Task: estimate the the study of a defect (r2SCAN+rVV10, against HSE06's band edges) result for indium-site magnesium in tetragonal In2SnTe (I-42d, no. 122).
Answer: mid-gap defect formation energy in the most favourable chemical-potential limit 1.21 eV

Task: estimate the r2SCAN+rVV10 result for In3Se4 (R-3m).
Answer: average volume per atom 28.7 Å3/atom

Q: What does DFT-r2SCAN give for tetragonal MnCoGa (I4mm, no. 107) (without spin polarization)?
A: The average volume per atom is 11.3 Å3/atom.

Task: estimate the DFT-r2SCAN result for Gd2PdSb4 (P-4m2).
Answer: net spin moment 0.00 Bohr magnetons per atom

Task: estimate the r2SCAN+U result for Li3FeO3 (Pnma).
Answer: max. atomic moment 3.66 μ_B, net magnetization 0.00 T and energy gain of the FM state over the most stable alternative spin configuration -151 meV per magnetic atom

Q: What does DFT-r2SCAN give for triclinic Mg3Al4Rh(HPO4)4(PO4)4·8H2O (P1, no. 1) (remark: the magnetic order is undecided)?
A: The net spin moment is 0.01 Bohr magnetons per atom.

Task: estimate the DFT-r2SCAN result for the (2-1-13) face of rhombohedral Ba3MoN3 (R-3, no. 148).
Answer: specific surface energy 0.54 J m⁻²

Q: What does DFT-HSE06 give for Sr8InAl11O24Se2 (P-4)?
A: The average volume per atom is 17.9 Å3/atom.

Task: estimate the the study of adsorption in HSE06+D4 (starting from r2SCAN's structures) result for the (1 0 2) face of tetragonal YCuAs2 (P4/nmm, no. 129).
Answer: adsorption energy ΔE_H calculated with HSE06+D4 -0.34 eV

Task: estimate the DFT-r2SCAN result for cubic Ni7RhSi16 (Fm-3m, no. 225).
Answer: B0 164 GPa

Task: estimate the DFT-HSE06 result for kesterite-type CZTSe.
Answer: calculated energy gap 0.81 eV
When it is measured, the band gap is 1.0 eV (direct).

Task: estimate the DFT-r2SCAN result for a neutral lanthanum vacancy in orthorhombic La2IrCu3 (Fmmm, no. 69) (at the La-rich extreme).
Answer: defect formation energy 3.59 eV

Q: What does DFT-r2SCAN give for monoclinic LiV3O8 (lithium trivanadate) (P21/m, no. 11)?
A: The average volume per atom is 12.4 Å3/atom.
Experimentally, it has a volume of 11.48 Å³/atom (diffraction).

Task: estimate the DFT-r2SCAN result for the (1 0 0) face of half-Heusler hafnium nickel tin (without spin polarization).
Answer: specific surface energy 2.08 J m⁻²

Task: estimate the DFT-r2SCAN result for the (1 0 -1) face of barytocalcite Ba0.5Ca0.5CO3.
Answer: specific surface energy 0.54 J m⁻²

Task: estimate the DFT-r2SCAN result for the (31-1) surface of Ti2Nb2C3 (C2/m).
Answer: DFT-r2SCAN CO adsorption energy -2.89 eV